[r2SCAN+U] Na2NiIrO6 (space group R3): modulus of rigidity (G) = 45 GPa, Young's modulus E = 116 GPa
[r2SCAN meta-GGA] C1 Hf1 Ti1 (space group F-43m, cubic): modulus of rigidity (G) = 82 GPa, Young's modulus E = 206 GPa
[r2SCAN meta-GGA] Ra3AcHf2Zr2O12 (space group Pn-3m): modulus of rigidity (G) = 82 GPa, Young's modulus E = 211 GPa
[r2SCAN meta-GGA] As4 Be1 Si2 Zn1 (space group P-42c, tetragonal): modulus of rigidity (G) = 56 GPa, Young's modulus E = 136 GPa
[r2SCAN meta-GGA] B2 Cu1 O4 (space group P21/c, monoclinic): modulus of rigidity (G) = 58 GPa, Young's modulus E = 143 GPa
[r2SCAN meta-GGA] NbN (space group P-62m): modulus of rigidity (G) = 177 GPa, Young's modulus E = 444 GPa; vs experimental value: NbN (hexagonal epsilon-NbN, P63/mmc): shear modulus = 200.5 GPa (ceramic, 300 K, ultrasonic interferometry); NbN (ε, hexagonal, P63/mmc): Young's modulus = 480 GPa
[r2SCAN+rVV10] Ag2 Cu1 Nb1 Te4 (space group P-42m, tetragonal): modulus of rigidity (G) = 15 GPa, Young's modulus E = 37 GPa
[r2SCAN meta-GGA] Al2Ta3Si2S12 (space group P-62m): modulus of rigidity (G) = 22 GPa, Young's modulus E = 55 GPa
[r2SCAN+rVV10] K1 N3 O3 Pa2 Th1 (space group C2/m, monoclinic): modulus of rigidity (G) = 42 GPa, Young's modulus E = 109 GPa
[r2SCAN meta-GGA] Cd1 S4 Si1 Tl2 (space group I-42m, tetragonal): modulus of rigidity (G) = 11 GPa, Young's modulus E = 30 GPa
[r2SCAN meta-GGA] Ce6PtZrO15 (space group Fmmm): modulus of rigidity (G) = 74 GPa, Young's modulus E = 196 GPa
[r2SCAN meta-GGA] Ga1 O3 Rh1 (space group P63/mmc, hexagonal): modulus of rigidity (G) = 106 GPa, Young's modulus E = 275 GPa